compound  space group  case  experiment  method  remark  volume [Å³ per atom]
BaAl2SnO6  R32  -  -  MACE-MPA-0+D3(BJ) (machine-learned potential)  -  11.4
CuBiTe2  R-3m  -  -  PET-OMAD-S (machine-learned potential)  -  25.6
VW  Cmmm  -  -  MACE-MPA-0 (machine-learned potential)  -  14.9
Li2NbBiS6  R-3  -  -  MACE-MPA-0 (machine-learned potential)  doubtful: it relaxed to a cell whose proportions differ from the given one's by over 8%  21.0
Pb3SnSTe3  P4/mmm  (001)-plane biaxial strain: +0.5%  -  PBEsol  -  31.3
ScGa3N4  P-6m2  6 GPa  -  PET-OMat-S (machine-learned potential)  -  11.6
KAlSTe  Pmm2  1.5 GPa  -  PBEsol  -  30.2
BaSrHf2O6  Fm-3m  -  -  LDA  -  13.7
orthorhombic tridymite (SiO2)  C2221  -1% uniaxial strain along [001]  unstrained SiO2 (C2221): volume 15.08 Å³/atom (diffraction)  PBE  -  15.6
cubic LaAlO3  Pm-3m  (001)-plane biaxial strain: +1%  unstrained LaAlO3 (Pm-3m): volume 11.11 Å³/atom (diffraction)  PET-MAD-S 1.6 (machine-learned potential)  -  10.9
MgLa2WO6  R-3  (11-20)-plane biaxial strain: +3.6%  -  PET-OMat-S (machine-learned potential)  -  13.4
ScCu2AlO4  C2/m  -  -  SevenNet-l3i5 (machine-learned potential)  -  11.6
Ga7P2As5  R3m  -  -  PET-OMat-S (machine-learned potential)  -  22.9
Hf2Mo2CN3  R-3m  -  -  PBEsol  -  10.8
SrBaTi2O6  P4/mmm  -  -  SevenNet-0 (machine-learned potential)  -  12.7
Zn3SO2  Cmc2_1  (001)-plane biaxial strain: +1%  -  PET-OMat-S (machine-learned potential)  -  14.8
RuO4  C2/c  2 GPa  -  PET-OMat-S+D3(BJ) (machine-learned potential)  -  14.1
ZrTiSe4  P2/m  (100)-plane biaxial strain: +0.75%  unstrained ZrTiSe4 (P2/m): volume 23.13 Å³/atom (diffraction)  r²SCAN+D3(BJ)  -  23.9
TaNbCo6  P4/mmm  -  -  PBE  -  12.0
Ni2Cu3Al2  R3m  (0001)-plane biaxial strain: -1%  -  PET-OMat-S (machine-learned potential)  -  12.2
CdGa2S4  Fd-3m  [001] axis strained uniaxially by -1.2%  unstrained CdGa2S4 (I-4): volume 22.37 Å³/atom (diffraction)  PBEsol  -  19.9
InAlAsN  Pmm2  -  -  PET-MAD-S 1.6 (machine-learned potential)  doubtful: it relaxed to a cell whose proportions differ from the given one's by over 8%  18.3
2H-SiGe  -  -  -  r2SCAN  -  21.4
InBP2  R3m  (0001)-plane biaxial strain: -1%  -  PBE  -  18.2
Ga4SeS3  Pm  -  -  PBEsol  doubtful  23.0
hcp Co  -  -  volume 11.07 Å³/atom (diffraction)  PBEsol  -  10.4
ScAlN2  P4/mmm  -  -  PBEsol  -  9.9
Ti3InN4  Pm-3m  -  -  PBEsol  -  10.2
HfNb2N3  I4/mmm  (110)-plane biaxial strain: +1%  -  MACE-MPA-0 (machine-learned potential)  -  11.5
YInO3  R32  -  YInO3 (P63cm): volume 13.86 Å³/atom (diffraction)  r2SCAN  -  13.7
LaCoAl2  Cmmm  (001)-plane biaxial strain: +1%  -  PET-OMat-S (machine-learned potential)  -  20.4
CdSnO2  P4mm  -  -  PBE+D3  -  17.4